Computed values

γ-CaSO₄ (P6₄22, No. 181), vanadium-on-S substitution, 1 out of 6; HSE06; calculated largest Eg near the Fermi energy: 4.524 eV; calculated occupied-unoccupied gap: 0.848 eV; total spin magnetic moment of the cell: 1 μB; largest single-site spin moment (m_max): 0.261 μB
orthorhombic SrGe₂; GW (G0W0 from r2SCAN); calculated largest Eg near the Fermi energy: 0.947 eV; calculated occupied-unoccupied gap: 0.947 eV
HZn₂BO₄ (P2₁, No. 4); HSEsol; calculated largest Eg near the Fermi energy: 4.795 eV; calculated occupied-unoccupied gap: 4.795 eV; vs measured: band gap 5.33 eV (powder, 295 K, diffuse reflectance)
Ga₃Al₂As₃Sb₂ (Imm2, No. 44), neutral point defect Asᵢ, 30 atoms/cell; HLE17 (remark: doubtful: the moment doesn't fit the electron count, so bands are partly filled on this k-mesh); calculated largest Eg near the Fermi energy: 0.219 eV; calculated occupied-unoccupied gap: 0.000 eV
MnCO₃ (P2/c, No. 13), neutral point defect V_C, 40 atoms/cell; r2SCAN (remark: not the ground state); calculated largest Eg near the Fermi energy: 1.022 eV; calculated occupied-unoccupied gap: 0.000 eV
Cd₆S₅Se (P2/m, No. 10), neutral point defect Hᵢ, 48 atoms/cell; HSE06; calculated largest Eg near the Fermi energy: 0.813 eV; calculated occupied-unoccupied gap: 0.000 eV
MgCd₃SeTe₃ (R3m, No. 160); vdW-DF3-opt2; calculated largest Eg near the Fermi energy: 0.671 eV; calculated occupied-unoccupied gap: 0.671 eV
monoclinic SnF₂, point defect Ge_Sn (3-fold site), with 12.5% germanium; optB86b-vdW; calculated largest Eg near the Fermi energy: 3.232 eV; calculated occupied-unoccupied gap: 3.232 eV